First-principles data

| compound | space group | theory | atomic volume [Å³/atom] | experiment |
|---|---|---|---|---|
| ZrMnRhGe | F-43m | r²SCAN | 14.6 | - |
| SrB2S4 | R-3 | MACE-MPA-0 (machine-learned potential) | 23.4 | volume = 21.93 Å³/atom (diffraction) |